Computed values

Al1 N5 Sc2 Y2 (R3m, No. 160) was studied in HSE06, where its length of lattice vector a equals 3.240 Å, its unit-cell edge length c equals 39.43 Å, its density ρ equals 5.070 g/cm³, its avg. NN distance rNN equals 2.267 Å, its minimum first-shell distance around Sc equals 2.258 Å and its distance from scandium to the furthest atom in its first coordination sphere equals 2.275 Å. Within r2SCAN+D3(BJ), BiTeF (P3m1) is found to have an enthalpy of formation of -1.2 eV atom⁻¹. Ga2 S1 Se1 Te1 (Cc, No. 9) was studied in WC (remark: doubtful), where its hole effective mass (harmonic mean over directions) equals 0.475 m_e. CdNi2Si2 (I4/mmm) was studied in HSE06, where its DOS within ~0.2 eV of EF equals 0.376 states/eV per atom. Within r²SCAN, 2H-CuAlO2 (P63/mmc) (+2% biaxial strain in the (11-20) plane) is found to have a calculated direct band gap of 2.793 eV. Within HSE06, cubic strontium titanium trioxide (+1.12% shear strain between [110] and [001]) is found to have a calculated direct band gap of 3.643 eV. In the lab, unstrained SrTiO3 (Pm-3m) shows a smallest direct gap of 3.74 eV (photoelectrolysis quantum efficiency). Ir4Ni (R-3m) was studied in r²SCAN, where its volume equals 14 Å³ per atom. Al1 Cu1 Ru1 (P4/nmm, No. 129) was studied in r²SCAN, where its density ρ equals 8.286 g/cm³, its avg. NN distance rNN equals 2.518 Å, its length of lattice vector a equals 2.945 Å, its unit-cell edge length c equals 8.852 Å and its ⟨dNN⟩ (Ru site, 14-fold coordination) equals 2.775 Å. N4 Nb1 Ta2 Zr1 (Pmm2, No. 25) (on the lattice of HfZrTa2N4) was studied in PBEsol, where its total EPC strength λ equals 0.366 and its conduction-electron mean free path at 300 K equals 6.627 nm. Within r2SCAN+rVV10, Co1 Ni1 (R-3m, No. 166) is found to have a magnetic moment per atom of 1.3 μ_B/atom. Measurements on Co1 Ni1 (alloy, Fm-3m) find a saturation moment per atom of 1.235 μB (magnetic induction). Within DD-RSH-CAM, B3NP2 (Imm2) (+3.6% uniaxial strain along [001]) is found to have a calculated direct band gap of 2.045 eV. Within PBEsol, PdAu3N (Pm-3m) is found to have a volume of 15 Å³ per atom.